Crystal & Symmetry & System & experiment & Method & Remark & Result \\
\hline
tetragonal Ti$_{4}$TaC$_{5}$ & I4/mmm, No. 139 & - & - & GGA-PBEsol & - & N(E) within ~0.2 eV of E$_{F}$ 0.218 states/eV per atom \\
rock-salt SiC & Fm-3m & +3.6% uniaxial strain along [111], other dimensions held & - & r²SCAN & - & N(E) within ~0.2 eV of E$_{F}$ 0.153 states/eV per atom; average Fermi velocity 6.213 10⁵ m/s \\
VTaO4 & Cmmm & +2.4% uniaxial strain along [001] & - & r²SCAN & doubtful: the average over energy may be far from the value at the Fermi level itself, and can even change the other way & N(E) within ~0.2 eV of E$_{F}$ 0.271 states/eV per atom \\
trigonal MnNiSeTe & P3m1, No. 156 & - & - & GGA-PBE & - & N(E) within ~0.2 eV of E$_{F}$ 0.474 states/eV per atom; average Fermi velocity 3.959 10⁵ m/s; DOS spin polarization near E$_{F}$ 37.39 %; largest local spin magnetic moment μ$_{spin}$ 3.598 Bohr magnetons \\
orthorhombic YRe$_{2}$SiC & Cmcm, No. 63 & - & - & GGA-PBE & - & N(E) within ~0.2 eV of E$_{F}$ 0.448 states/eV per atom \\
monoclinic ordered Si$_{0.5}$Ge$_{0.5}$ & P2/c, No. 13 & - & - & r²SCAN & - & N(E) within ~0.2 eV of E$_{F}$ 0.359 states/eV per atom \\
CeTe & Fm-3m & +1.5% biaxial strain in the (001) plane & unstrained CeTe (Fm-3m): ordered moment 0.3 μB (for Ce) & GGA-PBE & - & N(E) within ~0.2 eV of E$_{F}$ 4.080 states/eV per atom; average Fermi velocity 0.916 10⁵ m/s; DOS spin polarization near E$_{F}$ 78.63 %; largest local spin magnetic moment μ$_{spin}$ 0.838 Bohr magnetons \\
InSbTe3 & P-1 & - & - & LDA & - & N(E) within ~0.2 eV of E$_{F}$ 0.294 states/eV per atom \\
orthorhombic TiSi & Cmmm, No. 65 & - & - & r²SCAN & - & N(E) within ~0.2 eV of E$_{F}$ 0.517 states/eV per atom \\
hexagonal CaTaTe$_{3}$ & P6$_{3}$/mmc, No. 194 & - & - & GGA-PBEsol & - & N(E) within ~0.2 eV of E$_{F}$ 0.503 states/eV per atom \\
monoclinic NiAl$_{3}$ & C2/m, No. 12 & - & - & LDA & - & N(E) within ~0.2 eV of E$_{F}$ 0.464 states/eV per atom \\
cubic Ga$_{4}$N & Pm$\bar{3}$m, No. 221 & - & - & GGA-PBE & - & N(E) within ~0.2 eV of E$_{F}$ 0.460 states/eV per atom \\
cubic Li$_{2}$PtGa & F$\bar{4}$3m, No. 216 & - & - & r²SCAN & - & N(E) within ~0.2 eV of E$_{F}$ 0.324 states/eV per atom; average Fermi velocity 9.057 10⁵ m/s \\
HgBa2CuO4 & P4/mmm & +3% biaxial strain in the (001) plane, other dimensions held & - & LDA & - & N(E) within ~0.2 eV of E$_{F}$ 0.094 states/eV per atom; strain energy per atom 19.77 meV per atom; ⟨σ$_{∥}$⟩ (tension positive) 5.749 GPa \\
hexagonal IrRu$_{2}$Co & P$\bar{6}$m2, No. 187 & - & - & GGA-PBE & - & N(E) within ~0.2 eV of E$_{F}$ 0.929 states/eV per atom; DOS spin polarization near E$_{F}$ 1.70 %; largest local spin magnetic moment μ$_{spin}$ 1.274 Bohr magnetons \\
NdMn2Si2 & I4/mmm & - & ordered moment 2.83 μB (for Nd, 1.6 K, neutron diffraction) & GGA-PBEsol & - & N(E) within ~0.2 eV of E$_{F}$ 1.563 states/eV per atom; DOS spin polarization near E$_{F}$ 56.22 %; largest local spin magnetic moment μ$_{spin}$ 2.855 Bohr magnetons \\